CuC10N4H4S4Cl2 (P-1): calculated and measured properties

Volume
- calculated, r²SCAN+rVV10: 13.31 Å³/atom
- lab: 13.74 Å³/atom (298 K, diffraction)